Simulation summary

Nb4Se3S (P-6m2), at 10 GPa | r²SCAN | volume: 16.5 Å³/atom
Ca3NP (P63/mmc) | HSE | volume: 21.4 Å³/atom; vs lab value: Ca3NP (Pm-3m): volume 21.16 Å³/atom (diffraction)
Fe7Co (Im-3m) | r²SCAN | volume: 11.6 Å³/atom
Sr2AuAs (Fm-3m) | PBEsol+D3(BJ) | volume: 25.2 Å³/atom
Bi2Sn2O7 (C2/m), at a pressure of 12 GPa | MS0 | volume: 12.4 Å³/atom
Ga2AlSb3 (F222) | GGA-PBEsol | volume: 22.9 Å³/atom
LiMgAu2 (Cmmm) | OFR2 | volume: 15.7 Å³/atom
Ba2HgO2Br2 (C2/m), +1.2% uniaxial strain along [001] | SevenNet-l3i5+D3(BJ) (machine-learned potential) | volume: 26.9 Å³/atom